Calculated properties

ReSeTe (F-43m, cubic) by DFT (r2SCAN) → magnetization M 0.00 Bohr magnetons per atom
Ga2IrLa (Cmcm, orthorhombic) by DFT (r2SCAN) → magnetization M 0.00 Bohr magnetons per atom
Fe(OH)2 (P21) by r2SCAN+U+rVV10 → magnetization M 0.00 Bohr magnetons per atom
BaCO3 (R-3c, rhombohedral) by PBE0 → magnetization M 0.00 Bohr magnetons per atom
CoMn2Sb (Cmcm, orthorhombic) by DFT (r2SCAN) (remark: the magnetic order is undecided) → magnetization M 2.42 Bohr magnetons per atom [experiment: CoMn2Sb (F-43m): saturation moment per atom 0.98 μB (polycrystal, 5 K, SQUID)]
Br10Li3Tl3 (P-1, triclinic) by r2SCAN+rVV10 → magnetization M 0.00 Bohr magnetons per atom
LiCo3Ge2O8 (C2/c) by r2SCAN+U → magnetization M 0.00 Bohr magnetons per atom
Nd2LuO4I (P4/mmm) by DFT-PBE (remark: 4f moments left out) → magnetization M 0.00 Bohr magnetons per atom
ClCuTe2 (Pcca, orthorhombic) by r2SCAN+rVV10 → magnetization M 0.00 Bohr magnetons per atom
La12Ni2Sn3 (I4/mmm) by DFT (r2SCAN) → magnetization M 0.15 Bohr magnetons per atom
GeHfNi (Pnma, orthorhombic) by DFT-PBE → magnetization M 0.00 Bohr magnetons per atom
Pt3In7 (Im-3m) by DFT (r2SCAN) → magnetization M 0.00 Bohr magnetons per atom
ISSb (P2_1/m, monoclinic) by r2SCAN+D4 → magnetization M 0.00 Bohr magnetons per atom
ordered LiSn0.5Si0.5S2 (I-42m, tetragonal) by r2SCAN+rVV10 → magnetization M 0.00 Bohr magnetons per atom
BeLi2Se4Sn (Pc, monoclinic) by r2SCAN+rVV10 → magnetization M 0.00 Bohr magnetons per atom
CNTl (R3m, rhombohedral) by DFT (r2SCAN) → magnetization M 0.00 Bohr magnetons per atom
Be2Cu5I9 (P1, triclinic) by r2SCAN+rVV10 → magnetization M 0.00 Bohr magnetons per atom
KPb5Pd3 (P6/mmm, hexagonal) by DFT (r2SCAN) → magnetization M 0.00 Bohr magnetons per atom
spinel MnO4V2 by DFT-PBE → magnetization M 0.14 Bohr magnetons per atom [experiment: saturation moment per atom 0.293 μB (spinel, 4 K)]
CrF6NaV (P4_2nm, tetragonal) by DFT-PBE → magnetization M 0.67 Bohr magnetons per atom
AuGaMg (P-62m, hexagonal) by DFT (r2SCAN) → magnetization M 0.00 Bohr magnetons per atom
BeFe2 (I4/mcm, tetragonal) by DFT-PBE → magnetization M 1.35 Bohr magnetons per atom
BBa3O3P (P6_3/mmc, hexagonal) by r2SCAN+rVV10 → magnetization M 0.00 Bohr magnetons per atom
CrPu2VO6 (P21/c) by DFT (r2SCAN) → magnetization M 0.90 Bohr magnetons per atom
Ba2Cu3O4Br2 (I4/mmm) by rev-vdW-DF2 (remark: the magnetic order is undecided) → magnetization M 0.07 Bohr magnetons per atom
Rb3La2Sb3 (Pmmn) by r2SCAN+rVV10 → magnetization M 0.00 Bohr magnetons per atom
Al3InN2O3 (P6_3mc, hexagonal) by DFT (r2SCAN) → magnetization M 0.00 Bohr magnetons per atom
Ga3H3P4 (R3m, rhombohedral) by DFT (r2SCAN) → magnetization M 0.00 Bohr magnetons per atom
CoMn4O8P (I-4m2, tetragonal) by DFT (r2SCAN) → magnetization M 1.14 Bohr magnetons per atom
Mn4AgAu (P4/mmm) by DFT (r2SCAN) → magnetization M 0.00 Bohr magnetons per atom
PbYbZn (P6_3mc, hexagonal) by DFT (r2SCAN) → magnetization M 0.00 Bohr magnetons per atom
body-centered cubic V by DFT-PBE → magnetization M 0.00 Bohr magnetons per atom